{"formula": "Os2VAl", "sg": "Pm-3m, #221", "xc": "r2SCAN", "bulk modulus [GPa]": 285}
{"formula": "MoAl5", "sg": "R-3c, #167", "xc": "r2SCAN", "bulk modulus [GPa]": 132}
{"formula": "TiOsIrGa", "sg": "F-43m, #216", "xc": "r2SCAN", "bulk modulus [GPa]": 263}
{"formula": "LaSc2N3", "sg": "P-3m1, #164", "xc": "r2SCAN", "bulk modulus [GPa]": 170}
{"formula": "Ni4As5Se3", "sg": "R3, #146", "xc": "r2SCAN", "bulk modulus [GPa]": 113}
{"formula": "Li3ScCl6", "sg": "C2/m, #12", "xc": "r2SCAN", "bulk modulus [GPa]": 22}
{"formula": "MgCrO2", "sg": "P2/c", "xc": "r2SCAN+U", "bulk modulus [GPa]": 149}
{"formula": "NaY2C", "sg": "P-3m1, #164", "xc": "r2SCAN", "bulk modulus [GPa]": 32}
{"formula": "BeTi2O3", "sg": "Amm2, #38", "case": "treated as non-magnetic", "xc": "r2SCAN+U", "bulk modulus [GPa]": 207}
{"formula": "Ba3SrB8O16", "sg": "Pnc2, #30", "xc": "r2SCAN+rVV10", "bulk modulus [GPa]": 70}
{"formula": "ScIr3B2", "sg": "P6/mmm", "case": "no spin", "xc": "r2SCAN", "bulk modulus [GPa]": 274}
{"formula": "BaMgZn4P4", "sg": "P-3m1, #164", "xc": "r2SCAN", "bulk modulus [GPa]": 72}
{"formula": "Lu3Zn2P3S2", "sg": "R3m, #160", "xc": "r2SCAN+rVV10", "bulk modulus [GPa]": 88}
{"formula": "PbB2O3F2", "sg": "Pc, #7", "xc": "r2SCAN+rVV10", "bulk modulus [GPa]": 65}
{"formula": "Bi2SiO5", "sg": "Cmc2_1, #36", "xc": "r2SCAN+rVV10", "bulk modulus [GPa]": 88, "measured": "Bi2SiO5 (monoclinic ferroelectric, Cc): bulk modulus = 69 GPa (300 K, high-pressure synchrotron powder XRD)"}
{"formula": "Mg3MnTe4", "sg": "Pm", "xc": "r2SCAN+rVV10", "bulk modulus [GPa]": 24}